Computed values

When zinkosite (zinc sulfate) is calculated with r²SCAN, the calculated density is 3.91 g cm⁻³, the energy relative to competing phases is -50 meV atom⁻¹ and the E_coh is 4.20 eV atom⁻¹. In the lab, it shows a density of 3.883 g/cm³ (zinkosite, 298 K) and a cohesive energy of 2389 kJ/mol (atomisation enthalpy at 298 K). When the (110) face of BeSnP2 (space group I-42d) is calculated with the study of adsorption in HSE06+D4 (starting from r2SCAN's structures), the E_ads of CO (HSE06+D4) is -0.75 eV. When Sc2WC2 (space group C2/c) is calculated with r²SCAN, the heat of formation is -0.57 eV atom⁻¹. We ran RPA, on RPBE's structures on the (100) face of rock salt thorium monocarbide and found that its adsorption energy of CO in the random phase approximation is -1.23 eV. We ran HSE06 on LiAl2Te3I (space group Cm) and found that its calculated electronic band gap is 2.69 eV. We ran r2SCAN+U on Mn5Fe4O12 (space group P-1) and found that its heat of formation is -1.90 eV atom⁻¹. When InRhO3 (space group P21/c) is calculated with HSE06, the calculated smallest direct gap is 2.88 eV and the calculated band gap with SOC is 2.87 eV. When LaMg2ZnP3 (space group P63/mmc) is calculated with r²SCAN, the shear modulus of elasticity is 39 GPa and the Young's modulus is 99 GPa. We ran derived from HSE06, and from the study of self-trapping (r2SCAN, with the carrier's self-interaction removed), with any spin-orbit correction on MgCd2O3 (space group Cmc21) and found that its calculated band gap (including any spin-orbit correction) minus the self-trapped hole level depth is 1.75 eV. We ran r²SCAN on the (211) surface of La3Sn (space group Pm-3m) and found that its specific surface energy is 0.87 J/m2. We ran G0W0@r2SCAN on ordered Mg0.5Cd0.5S (space group I-42d) and found that its calculated QP gap at the G0W0 level is 3.86 eV. When HfPd5Si (space group P4/mmm) is calculated with r²SCAN, the net magnetic moment μ is 0.00 Bohr magnetons per atom. When YZnAsO (space group P4/nmm) is calculated with HSE06, the calculated electronic band gap is 1.80 eV. Experiment gives it a band gap of 1.9 eV (optical). We ran r2SCAN's bands with HSE06's correction to the gap (with spin-orbit coupling) on BaSr4Au2O8 (space group I4/mmm) (temperature: 300, carriers: electrons, doping: 19) and found that its calculated band gap with SOC is 2.97 eV. When Zr3ON (space group R-3) is calculated with HSE06, the calculated electronic band gap is 0.00 eV. When κ-Hf9Mo4Fe is calculated with r²SCAN (remark: the magnetic order is undecided), the net magnetic moment μ is 0.08 Bohr magnetons per atom. When KNaMg3O4 (space group P-1) is calculated with HSE06, the calculated smallest direct gap is 4.32 eV. We ran r²SCAN on EuGdPd2P2 (space group P63/mmc) and found that its calculated density is 8.10 g cm⁻³, its energy relative to competing phases is 9 meV atom⁻¹, its E_coh is 4.82 eV atom⁻¹ and its total DOS at the Fermi energy is 0.64 per eV per atom. When CaYIn6 (space group P4/mmm) is calculated with r²SCAN, the shear modulus of elasticity is 26 GPa and the Young's modulus is 68 GPa. We ran G0W0@r2SCAN (with r2SCAN's spin-orbit coupling added) on Sr2HgS3 (space group Fdd2) and found that its minimum vertical band gap from one-shot GW with spin-orbit coupling is 2.54 eV and its calculated G0W0+SOC direct–fundamental gap difference is 0.16 eV. We ran r2SCAN, against HSE06's band edges on a chromium-for-molybdenum substitution (Cr_{Mo}) in Cu2MoO4 (space group Fddd) and found that its acceptor energy level E_A measured from the top of the valence band is 1.61 eV and its deepest defect energy level (above the VBM or below the CBM, whichever is closer) is 0.93 eV. When the (100) face of V5Si4 (space group Pnma) is calculated with r²SCAN, the specific surface energy is 2.13 J/m2. When grossular garnet Ca3Al2Si3O12 is calculated with HSE06, the heat of formation is -3.15 eV atom⁻¹. Experimentally, Ca3Al2Si3O12 (Ia-3d) has a formation enthalpy of -1583.8 kcal/mol (grossular). We ran r²SCAN on the (010) face of Sr8V6O19 (space group C2/m) and found that its WF is 1.80 eV.